A neutral Cu-on-Ni antisite (next to 2 Cu and 10 Ni) in Ni8Cu (space group I4/mmm) (27-atom cell) was studied in GGA-PBEsol, where its density of electronic states g(E) within roughly 0.4 eV on either side of the Fermi level equals 1.497 states/eV per atom, its spin polarisation near the Fermi level equals -56.98 %, its total spin moment per cell equals 12.54 μ_B and its largest local magnetic moment (spin contribution) equals 0.590 μ_B. Within r²SCAN, the Zr_Ti defect (13-fold site) in Au3MnTi4 (space group P4/mmm) (12.5% Zr-doped) is found to have a cell length a of 3.010 Å, a c-axis lattice parameter of 14.45 Å, a mean dopant–neighbour distance over the 13 closest atoms of 2.880 Å and an atomic volume change ΔΩ/Ω_0 of 2.564 %. The (001) surface of SrAuP (space group P213) (9.8 Å film) was studied in r²SCAN, where its γ_surf equals 0.78 J/m². The (100) face of AuPdSrAs2 (space group P4/nmm) (t_film = 8.9 Å) was studied in r2SCAN+rVV10, where its vacuum work function equals 4.10 eV. Within r2SCAN+rVV10, a sheet of WMoTe4 (space group Cmm2) (2 layers) is found to have a conduction-band effective mass of 0.41 m₀. Experiment gives Ag (Fm-3m) a volume of 17.05 Å³/atom (293 K, diffraction). Within GGA-PBEsol, Ag (space group Im-3m) is found to have a V/N of 16.8 Å3/atom. Within r2SCAN+rVV10, the (101) face of NiTi2 (space group I4/mmm) (t_film = 14.2 Å) is found to have a density of electronic states g(E) within roughly 0.2 eV on either side of the Fermi level of 0.876 states/eV per atom. Within r²SCAN, a neutral Au vacancy (next to 3 Al, 3 Au and 3 Ga) in Au3GaAl2 (space group P21/m) (24-atom cell) is found to have a density of electronic states g(E) within roughly 0.4 eV on either side of the Fermi level of 0.275 states/eV per atom. The Y_Sr defect in AuCa2Sr2 (space group C2/m) (1 of 12 replaced) was studied in GGA-PBEsol (remark: doubtful: the cells may differ in a second way, such as a distortion that only some of them made, so their differences needn't come from the stated change), where its density of electronic states g(E) within roughly 0.4 eV on either side of the Fermi level equals 1.093 states/eV per atom. The Au_Pd defect in PdRh2Nb (space group P4/mmm) (1 of 8 replaced) was studied in optPBE-vdW, where its ΔE_sub equals 0.42 eV. Within r²SCAN, the Si_Al defect (site 2 of 4) in ordered Ga0.125Al0.875P (space group P-42m) (1 of 14 replaced) is found to have a cell length a of 5.489 Å, a c-axis lattice parameter of 10.79 Å, a mean dopant–neighbour distance over the 4 closest atoms of 2.292 Å and an atomic volume change ΔΩ/Ω_0 of -0.988 %. The (010) face of NiMoB2 (space group P21/m) (t_film = 9.1 Å) was studied in mBEEF (remark: doubtful: it includes the strain energy of another functional's geometry), where its γ_surf equals 3.20 J/m². The Pd_Ru defect in Al4NiCo2Ru (space group P4/mmm) (1 of 4 replaced) was studied in r²SCAN, where its ΔE_sub equals -0.15 eV. The (11-20) face of NbZr3C2N2 (space group P-6m2) (t_film = 6.3 Å) was studied in HISS, where its density of electronic states g(E) within roughly 0.2 eV on either side of the Fermi level equals 0.415 states/eV per atom. Within PET-OMat-S (machine-learned potential), the (11-20) face of B4P2AsSb (space group R3m) (t_film = 8.4 Å) is found to have a γ_surf of 1.23 J/m². Within LDA, the (10-10) face of Ni3V (space group P63/mmc) (t_film = 8.5 Å) is found to have a density of electronic states g(E) within roughly 0.2 eV on either side of the Fermi level of 0.754 states/eV per atom. Within optB88-vdW, Hg2MgSe2S (space group P1) (remark: doubtful: it includes the strain energy of another functional's geometry) is found to have an energy of mixing ΔE_mix (reference states: MgHg2S3 and MgHg2Se3, both in space group Cm) of -0.405 meV/atom. Within BEEF-vdW, Hf4Zr4CN (space group C2/m) is found to have an E_form of -0.56 eV/atom. Within vdW-DF2, the (11-20) surface of Co3PdNi2 (space group P-6m2) (5.1 Å film) (remark: doubtful: it includes the strain energy of another functional's geometry) is found to have a γ_surf of 1.45 J/m². Within MACE-MPA-0 (machine-learned potential), Sn6Cu4AuCo (space group P-3m1) is found to have a Voigt–Reuss–Hill shear modulus of 26.78 GPa, an E_Hill of 72.01 GPa, a single-crystal elastic constant C11 of 107.1 GPa, a single-crystal elastic constant C12 of 68.42 GPa, a single-crystal elastic constant C13 of 54.03 GPa and a single-crystal elastic constant C33 of 126.8 GPa. Within PET-MAD-S 1.6 (machine-learned potential), the neutral V_K defect (9-fold site) in TaKS5 (space group P21/c) (pure-element reservoirs, 56-atom supercell) is found to have a defect formation energy of 3.32 eV. Within SOGGA, the neutral V_Cu defect in W2GaCuO8 (space group C2/c) (48-atom supercell) is found to have a total spin moment per cell of 1 μ_B and a largest local magnetic moment (spin contribution) of 0.279 μ_B. Within r²SCAN, the (11-20) face of zinc metasilicate ilmenite (t_film = 7.1 Å) is found to have an ionization potential of 7.30 eV. The neutral V_F defect (next to 1 Al) in artroeite (H2PbAlO2F3) (36-atom supercell) was studied in LDA, where its total spin moment per cell equals 1 μ_B and its largest local magnetic moment (spin contribution) equals 0.633 μ_B.